Simulation summary

- ScTiCu4In2 (P4/mmm, no. 123), P4/mmm chemical order, 100% hetero-pairs: optPBE-vdW density of states within about 0.4 eV of the Fermi level 0.371 states/eV per atom
- Ba2In2O5 (Ima2, no. 46), +1% (001) biaxial strain: DFT-r2SCAN calculated band gap 1.33 eV [expt.: Ba2In2O5 (Ima2): optical gap 2.94 eV (at an unstated temperature, by diffuse reflectance spectroscopy, on a polycrystal)]
- BaScGa2O6 (R-3, no. 148): DFT-r2SCAN energy of formation -2.49 eV per atom
- L12 Fe3Ga: DFT (LDA) density of states within about 0.2 eV of the Fermi level 0.765 states/eV per atom, mean Fermi velocity 2.593 10⁵ m/s, spin polarisation near the Fermi level 7.04 %, largest spin moment on one atom 2.182 μB [expt.: Fe3Ga (Fm-3m): ordered moment 1.5 μB (for Fe, 298 K, site A)]